Computed values

GaSi₂P in I4̄2d by PET-OMat-S+D3(BJ) (machine-learned potential) => polycrystalline shear modulus in the Voigt-Reuss-Hill approximation 54.53 GPa, Hill Young's modulus E_H 134.7 GPa, C11 139.1 GPa, C12 59.89 GPa, C13 58.04 GPa, C33 131.9 GPa
lanthanum cobalt nickel oxide (La₂CoNiO₆) in R3̄, (112̄0) slab, film thickness 5.4 Å by GGA-PBEsol => surface formation energy 1.03 J/m²
LaPd₄Sn₂ intermetallic in I4/mcm by r2SCAN meta-GGA => volume 20.0 Å³ per atom
La6NiSn2 in P31m by r2SCAN+SOC (remark: doubtful: the cell's symmetry or starting geometry may have kept it from a lower structure) => density of states N(E) averaged over approximately E_F ± 0.4 eV 1.088 states/eV per atom
U₂SbN₂ in I4/mmm by DFT-LDA => density of states N(E) averaged over approximately E_F ± 0.2 eV 1.738 states/eV per atom, spin polarization near the Fermi level 93.77 %, highest spin magnetic moment among all atomic sites 1.137 μ_B
(010) Ge₂SeTe surface in Cm, film thickness 10.1 Å by vdW-DF3-opt2 => electron affinity (EA) 4.39 eV
barium yttrium oxide (Ba₃Y₄O₉) in R3 by RS-DDH => calculated width of the largest electronic gap close to E_F 5.691 eV, calculated gap between the highest occupied and lowest unoccupied levels 5.691 eV; vs experiment: band gap = 5.59 eV (powder, diffuse reflectance)
AuCu₅ intermetallic in Cmmm, neutral Cu vacancy (V_Cu) (site 1 of 3), 36 atoms/cell by GGA-PBEsol => density of states N(E) averaged over approximately E_F ± 0.4 eV 0.301 states/eV per atom
ZrAg₂Rb₂Se₂Te₂ in C2, Cs dopant on a Rb site (Cs_Rb), 1/8 substitution by vdW-DF3-opt1 => substitution energy E_sub -0.16 eV
Sc2RuNi in P4/mmm, Au substituting for Ni, 1 in 8 by rVV10 => density of states N(E) averaged over approximately E_F ± 0.4 eV 0.468 states/eV per atom
RbFeS2O8 in P-3, F substituting for O (4-fold site), 1 in 24 by r2SCAN+rVV10 (remark: not the ground state) => substitution energy E_sub -0.17 eV
Au₄In₇Bi intermetallic in P4̄3m by PBEsol+SOC => density of states N(E) averaged over approximately E_F ± 0.4 eV 0.350 states/eV per atom
hafnium titanium nitride (HfTiN₂) in P6₃/mmc, (112̄0) slab, film thickness 4.6 Å by HSE12 => work function Φ 3.32 eV
beryllium mercury zinc telluride (Be₂HgZnTe₄) in P3m1, Sb dopant on a Te site (Sb_Te) (next to 1 Be and 3 Zn), 1/16 substitution by HSE06 hybrid DFT (remark: doubtful: it includes the strain energy of another functional's geometry) => substitution energy E_sub 1.56 eV
CrPd₁₄Ag intermetallic in P4/mmm, neutral Pd vacancy (V_Pd) (site 1 of 5), 32-site supercell, all Δμ = 0 relative to the elemental phases by SCAN+rVV10 (remark: doubtful: it includes the strain energy of another functional's geometry) => E_form 1.30 eV
Cu11Ga3 in Pm, In substituting for Ga (site 1 of 2), 1 in 6 by PET-MAD-S 1.6 (machine-learned potential) => substitution energy E_sub 0.58 eV
strontium ruthenium aluminum oxide (SrRuAlO₆) in P312 by r2SCAN meta-GGA => bulk modulus B_0 102 GPa
cadmium diarsenide (CdAs₂) in P2₁/c, (001) slab, film thickness 8.2 Å by GGA-PBEsol => calculated energy gap 0.43 eV; vs experiment: bulk CdAs2 (I4122): band gap = 1.0 eV (298 K)
Mg2Cd3SSe4 in Imm2 by GGA-PBEsol (remark: doubtful: it relaxed to a cell whose proportions differ from the given one's by over 8%) => calculated width of the largest electronic gap close to E_F 1.261 eV, calculated gap between the highest occupied and lowest unoccupied levels 1.261 eV
copper zirconium sulfide (Cu₂ZrS₃) in C2/m by GGA-PBEsol => ΔH_f -0.93 eV atom⁻¹
MgHfRhGa intermetallic in F4̄3m, Zn dopant on a Ga site (Zn_Ga), 1/8 substitution by r2SCAN meta-GGA => density of states N(E) averaged over approximately E_F ± 0.4 eV 0.443 states/eV per atom
(100) CuYBC surface in P4/nmm, film thickness 7.1 Å by GGA-PBEsol => surface formation energy 2.15 J/m²
Nb₂WMo₄ intermetallic in R3m, Sn dopant on a Nb site (Sn_Nb) (site 1 of 2), 1/8 substitution by r2SCAN meta-GGA => cell length a 4.515 Å, c-axis lattice parameter 19.43 Å, mean distance between the dopant and its 14 nearest neighbours 2.973 Å, relative change in volume per atom 0.464 %
Sr2CuP2O8 in C2/m, As substituting for P, 1 in 4 by HSE06 hybrid DFT (remark: not the ground state) => calculated gap between the highest occupied and lowest unoccupied levels 3.677 eV, net μ_spin per cell 2 μ_B, highest spin magnetic moment among all atomic sites 0.768 μ_B
Ti₃Bi intermetallic in I4/mcm, (100) slab, film thickness 10.7 Å by r2SCAN meta-GGA => nearest-neighbor distance averaged over all atoms 2.691 Å, slab thickness d between the centres of the outermost atoms 9.200 Å, shortest interatomic contact 2.535 Å
HfPd₆Zn₅ intermetallic in Cmmm, neutral Hf antisite on the Zn site (Hf_Zn) (site 1 of 3), 36 atoms/cell by HSEsol => density of states N(E) averaged over approximately E_F ± 0.4 eV 0.317 states/eV per atom
Nb₃ZnIn₂ intermetallic in P4/mmm by GGA-PBEsol => volume 17.8 Å³ per atom
CaNi₄Sn₂ intermetallic in I4/mcm, (101) slab, film thickness 13.6 Å by GGA-PBEsol => surface formation energy 1.44 J/m²
Zr₅AlSn₃ intermetallic in P6₃/mcm, neutral Sn self-interstitial (Snᵢ), 36 atoms/cell by HSE06 hybrid DFT => density of states N(E) averaged over approximately E_F ± 0.4 eV 0.455 states/eV per atom
β-SnWO₄, Ga dopant on a Sn site (Ga_Sn), 1/4 substitution by r2SCAN meta-GGA => calculated width of the largest electronic gap close to E_F 1.609 eV, calculated gap between the highest occupied and lowest unoccupied levels 1.609 eV; vs experiment: undoped SnWO4 (β, P213): optical gap = 2.91 eV (powder, microcubes)
(010) beta-NaFeO2-type cadmium germanium nitride surface, film thickness 6.9 Å by r2SCAN meta-GGA => electron affinity (EA) 4.49 eV
hafnium disilicide (HfSi₂) in C2/c, Be dopant on a Si site (Be_Si) (next to 4 Hf and 4 Si), 1/20 substitution by LAK => density of states N(E) averaged over approximately E_F ± 0.4 eV 0.183 states/eV per atom